crystal; symmetry; system; theory; result; experimental value
Na2CN2; C2/m; -; sX-LDA; theoretical smallest direct gap 4.193 eV; -
AlGa5P2As4; Pmm2, No. 25; shear strain of +1.8% between the [010] and [001] directions; HSE06@PBE; theoretical smallest direct gap 1.853 eV; -
TiMnIrSn intermetallic; F-43m, No. 216; -; PBE0; theoretical smallest direct gap 2.521 eV; -
C13H12N2O2; P-1, No. 2; (001) biaxial strain, ε = +1.6%; HSE06+D3; "theoretical smallest direct gap 3.732 eV; hole eff. mass (directional harmonic avg.) 4.790 m₀; strain energy -0.176 meV atom⁻¹; average of the two in-plane principal stresses (tension taken as positive) 0.179 GPa"; -
AgCdAlTe3; Cm; +1.6% biaxial strain in the (001) plane; GW (G0W0@HSE06); theoretical smallest direct gap 1.581 eV; -
PbSb2O6; P-31m, No. 162; -; DFT-PBEsol; theoretical smallest direct gap 2.315 eV; -
copper niobium oxide CuNbO3; P2_1/c, No. 14; (001) biaxial strain, ε = -2%; hybrid DFT (HSE06); "theoretical smallest direct gap 1.986 eV; median energy of optical transitions 6.355 eV"; unstrained CuNbO3 (C2/m): smallest direct gap 2.09 eV (powder, diffuse reflectance)
magnesium mercury zinc sulfide Mg2HgZnS4; Cm, No. 8; +3% equibiaxial strain in (010), other strain components zero; hybrid DFT (HSE06); "theoretical smallest direct gap 2.160 eV; median energy of optical transitions 7.190 eV; strain energy 17.07 meV atom⁻¹; average of the two in-plane principal stresses (tension taken as positive) 3.882 GPa"; -
LaFBr2; R3m, No. 160; using the LaFI2 cell parameters; DFT (r2SCAN); theoretical smallest direct gap 4.403 eV; -
ZrSn2S4Se2; Cm; +2.4% uniaxial strain along [010]; HSE06+D3; "theoretical smallest direct gap 1.761 eV; strain energy 5.066 meV atom⁻¹; σ_uniaxial (tensile > 0) 2.582 GPa"; -
ordered MgSe0.125Te0.875; Pmm2, No. 25; uniaxially strained by +3% along [010]; SCAN; theoretical smallest direct gap 2.689 eV; -
C6H12Cl2HgN4Te3; P-1, No. 2; -; r2SCAN+D3(BJ); theoretical smallest direct gap 1.971 eV; -